At the CHGNet 0.3.0 (machine-learned potential) level, W₂NbSi₆ [Fmmm] (uniaxially strained by +2% along [001], zero transverse strain) shows a strain energy per atom of 3.992 meV per atom and a σ_uniaxial (tensile > 0) of 4.422 GPa.

According to RPBE, Ga₃BAs₄ [P4̄3m] has an average volume per atom of 22 Å3/atom.

According to HSE06 hybrid DFT, Al₄FeHgSe₈ [F4̄3m] (+2.25% equibiaxial strain in (001)) has a total magnetic moment per atom of 0.3 μ_B/atom.

According to r2SCAN meta-GGA, vacancy-ordered double perovskite WCs₂Cl₆ has a density of 4.034 g cm⁻³, an average nearest-neighbor distance ⟨dNN⟩ of 2.661 Å, a unit-cell edge length a of 10.29 Å and a mean W-site bond distance (CN = 6) of 2.380 Å. Experiment gives WCs2Cl6 (Fm-3m) a = 10.326 Å (synchrotron powder X-ray diffraction).